Calculations on Zr5Ti3O4 [Cm] with DFT-PBEsol yield a density of states within about 0.4 eV of the Fermi energy of 0.469 states/eV per atom and an energy of mixing ΔE$_{mix}$ (reference states: Ti$_2$O and Zr$_2$O, both in space group P$\bar{3}$m1) of 54.81 meV/atom.
Calculations on a V$_{Cl}^{0}$ center in UCs$_2$O$_2$Cl$_4$ [C2/m] (supercell of 36 atoms) with hybrid DFT (HSE06) yield a computed max. energy gap near E$_F$ of 2.373 eV, a computed energy separation between the highest filled and lowest empty states of 0.689 eV, a net spin magnetic moment per cell of 1 Bohr magnetons and a max. atomic spin moment m$_s$ of 1.002 Bohr magnetons.
Calculations on a ZnSe(010) slab [Pmmn] (12.3-Å-thick slab) with DFT (LDA) (remark: doubtful: it includes the strain energy of another functional's geometry) yield a specific surface energy of 0.3 J/m2. When ZnSe (F-43m) is measured, the surface energy is 0.6 J/m² ((110) face, fracture energy, fracture experiments).
With hybrid DFT (HSE06), we obtain for NbSeI [F$\bar{4}$3m] (remark: doubtful: it includes the strain energy of another functional's geometry) a ΔH$_f$ of -0.9 eV atom⁻¹.
With hybrid DFT (HSE06), we obtain for FePd4CoPt3 [Cm] (remark: doubtful: it includes the strain energy of another functional's geometry) a ΔH$_f$ of -0.3 eV atom⁻¹.
Calculations on an Al$_{Ge}$ center in hexagonal CoMnGe [P6$_3$/mmc] (1/12 substitution) with DFT (r2SCAN) yield an a of 4.066 angstrom, a c-axis lattice parameter of 5.326 angstrom, a mean dopant–neighbour distance over the 11 closest atoms of 2.612 angstrom and a per-atom volume change ΔV/V$_0$ of -0.104 %.
With HSEsol, we obtain for monoclinic Ba2ThCu2Se5 (010) [C2/m] (6.3 Å film) an E$_{vac}$ − E$_{CBM}$ of 3.3 eV.
Calculations on a Co$_3$Fe$_4$(0001) slab [R$\bar{3}$m] (5.7-Å-thick slab) with hybrid DFT (HSE06) yield a computed E$_{gap}$ of 0.0 eV.
Calculations on an In$_{Ga}$ center in GaCu$_2$La$_2$ [P4/mbm] (1/6 substitution) with DFT-PBEsol yield a density of states within about 0.4 eV of the Fermi energy of 0.755 states/eV per atom.
With r2SCAN+D3(BJ), we obtain for Pt$_3$Zr$_2$S$_5$Se$_5$ [P3m1] an a of 3.668 angstrom and a c-axis lattice parameter of 27.93 angstrom.
With MN15-L, we obtain for a Fe$_{Ta}$ center in Cr$_2$Ta [Fd$\bar{3}$m] (1/8 substitution) (remark: doubtful) a density of states within about 0.4 eV of the Fermi energy of 0.770 states/eV per atom, a spin polarization near E$_F$ of -2.80 %, a net spin magnetic moment per cell of 4.461 Bohr magnetons and a max. atomic spin moment m$_s$ of 3.417 Bohr magnetons.
With r2SCAN+rVV10+SOC, we obtain for a Sr$_{Pb}$ center in PbThRb$_2$S$_4$ [P2/m] (1/4 substitution) a substitution energy of -3.9 eV.
Calculations on the (101) surface of ThP2S6 [P42/m] (11.3 Å film) with hybrid DFT (HSE06) yield an E$_{vac}$ − E$_{CBM}$ of 4.0 eV.
Calculations on an ordered Cd$_{0.8}$Zn$_{0.2}$Se$_{0.4}$Te$_{0.6}$(010) slab [Imm2] (6.6-Å-thick slab) with optB88-vdW yield a computed lowest direct band-gap energy E$_{dir}$ of 1.353 eV.
Calculations on a Se$_{W}$ center in AlWO$_4$ [C2/m] (1/6 substitution) with OFR2 (remark: doubtful: it includes the strain energy of another functional's geometry) yield a substitution energy of 5.6 eV.
Calculations on a Te$_{Sb}$ center (site 1 of 2) in B$_5$P$_2$AsSb$_2$ [Imm2] (1/10 substitution) with hybrid DFT (HSE06) yield a computed max. energy gap near E$_F$ of 1.114 eV and a computed energy separation between the highest filled and lowest empty states of 0.000 eV.
With rev-vdW-DF2, we obtain for a 2D form of HfNa$_2$I$_6$ [R$\bar{3}$] (3 monolayers) a VBM depth below vacuum of 6.6 eV.
With rev-vdW-DF2, we obtain for ordered Cs$_{1.5}$KLi$_{0.5}$Bi [R$\bar{3}$m] a mean atomic volume of 45 Å3/atom.
With HISS, we obtain for a Hf$_{Sn}^{0}$ center in Sn$_2$RhHf$_6$ [P$\bar{6}$2m] (supercell of 27 atoms) a density of states within about 0.4 eV of the Fermi energy of 0.585 states/eV per atom.
Calculations on Y$_4$LaSe$_5$ [R$\bar{3}$m] with hybrid DFT (HSE06) (remark: doubtful: it includes the strain energy of another functional's geometry) yield a ΔH$_f$ of -2.0 eV atom⁻¹.
Calculations on a Nb$_2$TiSi$_6$(001) slab [C222] (13.1-Å-thick slab) with hybrid DFT (HSE06) yield a work function of 4.0 eV.
Calculations on an Au$_{Si}$ center in A15 Nb$_3$Si [Pm$\bar{3}$n] (1/8 substitution) with hybrid DFT (HSE06) yield a density of states within about 0.4 eV of the Fermi energy of 0.793 states/eV per atom.
With PBEsol+DMFT, we obtain for MnBr$_2$ [P6$_3$mc] a computed E$_{gap}$ of 4.6 eV. As measured, MnBr2 (P-3m1) has a band gap of 5.1 eV (film, 2 layers, 1.7 K, scanning tunnelling spectroscopy).
With RS-DDH, we obtain for a Co$_{Ni}$ center in NiMg$_2$O$_4$ [Imma] (1/8 substitution) a computed max. energy gap near E$_F$ of 2.028 eV, a computed energy separation between the highest filled and lowest empty states of 2.028 eV, a net spin magnetic moment per cell of 3 Bohr magnetons and a max. atomic spin moment m$_s$ of 2.421 Bohr magnetons.